DFT results

monoclinic K2TeBr6 (P21/c) by DD-r2SCANH with spin-orbit coupling => calculated Eg 3.4 eV [experiment: optical gap 2.17 eV (optical)]
orthorhombic ScYS2I2 (Pmm2, orthorhombic) by vdW-DF-cx => atomic volume 31 Å³/atom
triclinic LiCu5BeBF16 (P1, triclinic) by hybrid DFT (HSE06) => calculated Eg 4.1 eV
tetragonal Ru2HoP2 (I4/mmm, tetragonal) by DFT (r2SCAN) => atomic volume 15 Å³/atom
triclinic ZrSc2O5 (P-1, triclinic) by DFT-LDA => static dielectric constant κ 20
cubic PdLi2P (F-43m, cubic) by isotropic Eliashberg theory in PBEsol => superconducting critical temperature Tc from the isotropic Eliashberg equations 4.5 K
monoclinic SnZrRb2Te4 (C2/c, monoclinic) by r2SCAN+rVV10 => atomic volume 40 Å³/atom
cubic GaSc3N (Pm-3m, cubic) by DFT (r2SCAN) => phonon-limited resistivity at 300 K along the most conductive direction (r2SCAN) 22.08 μΩ cm
Hf3Se2S7 (P-1) by HSE06+D3 => atomic volume 20 Å³/atom
trigonal Pt3Hg2CaO6 (P-3m1, trigonal) by r2SCAN+rVV10 => magnetic moment per atom 0.0 Bohr magnetons per atom
tetragonal NiMg2H4 (I41/a, tetragonal), carriers: electrons by a calculation of masses (PBEsol's bands fitted to HSE06's, without spin-orbit coupling) => min[E_CB2(k) − E_CB1(k)] for k near the CBM (HSE06) 0.00 eV
rhombohedral IrY2Li3I4 (R-3m, rhombohedral) by r2SCAN+rVV10 => crystallographic density Dx 5.55 g/cm3, energy above the convex hull of competing phases 21 meV per atom, cohesive energy Ec 3.94 eV/atom, total DOS at the Fermi energy 0.07 per eV per atom
trigonal AlSiCN (P3m1, trigonal) by r2SCAN+D4 => calculated Eg 3.9 eV
tetragonal Tl2SeBr4Cl2 (I4/mmm, tetragonal) by r2SCAN+rVV10 => mean effective mass m* of the heavier charge carrier 1.57 m0
BiRhO3 (Cmcm) by DFT (r2SCAN) => calculated smallest direct gap 1.21 eV
orthorhombic Os2PrB2 (Fddd, orthorhombic) by PBEsol, Reuss's bound at 300 K => Reuss-averaged bulk modulus at 300 K (PBEsol) 201 GPa